First-principles data

compound & space group & case & method & remark & result & measured \\
\hline
MgIn2Se4 (magnesium indium selenide) & P-42m, #111 & - & HSE06 & - & computed minimum direct band gap 2.029 eV & - \\
Mo3 N5 W2 & P-6m2, #187 & - & PBEsol & doubtful & phonon-limited basal-plane resistivity at 300 K 26.56 μΩ cm; c-axis resistivity due to electron-phonon scattering at 300 K 24.14 μΩ cm; e-ph coupling constant 1.360; electronic mean free path at T = 300 K 2.410 nm & - \\
Pt1 Rh1 Sc1 Sn1 & I-4m2, #119 & - & r2SCAN & - & cell volume per atom 17 Å³/atom & - \\
Ga2 Pt1 Rh1 Ti2 & P-6m2, #187 & +2.4% isotropic strain within the (0001) plane & HSE06 & - & density of states within about 0.2 eV of the Fermi energy 0.306 states/eV per atom; strain energy Es 18.91 meV/atom; mean biaxial stress (tension positive) 8.572 GPa & - \\
Ag2 Ga2 S3 Te1 & C2, #5 & +1.5% isotropic strain within the (001) plane & DD-RSH-CAM & - & computed minimum direct band gap 2.180 eV & - \\
Cs2AgRhCl6 & Fm-3m & - & PET-MAD-S 1.6 (machine-learned potential) & - & cell volume per atom 27 Å³/atom & - \\
SrLa2Ga3 & P4/mmm & - & HSE06 & - & ΔEf -0.5 eV/atom & - \\
Au2 Ba1 Si2 & I4/mmm, #139 & - & HISS+SOC & - & computed band gap 0.0 eV & - \\
Ba1 O8 Sr1 & C2, #5 & - & vdW-DF2 & - & cell volume per atom 14 Å³/atom & - \\
IrPdCuGa & F-43m & -2% biaxial strain in the (001) plane & r2SCAN & - & lowest zone-center optical phonon frequency (negative if imaginary) 135.8 cm⁻¹ & - \\
Na2 S4 Sb1 Sc1 & P2/m, #10 & - & HSE06 & - & computed band gap 2.1 eV & - \\
Cl1 I2 Rb3 & P-3m1, #164 & - & HSE06 & - & density 3.266 g/cm^3; mean nearest-neighbour distance 3.551 Å; lattice parameter a 5.057 Å; c lattice constant 12.52 Å; average distance from the Rb site to its 6 nearest neighbors 3.593 Å & - \\
MgCuAl & Imma & at 5 GPa & r2SCAN & - & lattice parameter a 5.036 Å; b-axis lattice constant 5.116 Å; c lattice constant 6.897 Å; density 4.292 g/cm^3; mean nearest-neighbour distance 2.606 Å; shortest Al nearest-neighbour distance 2.489 Å & - \\
Ni2 O6 Sb1 Sc1 & R3, #146 & -1.5% biaxial strain in (11-20), no Poisson relaxation & r2SCANh & not the ground state & computed band gap 4.0 eV & - \\
rutile-type silica & - & - & SCAN & - & cell volume per atom 8 Å³/atom & volume = 7.76 Å³/atom (diffraction) \\
Cd2 Hg1 S6 Zn3 & P3m1, #156 & - & r2SCAN & - & me* 0.16 m_0 & - \\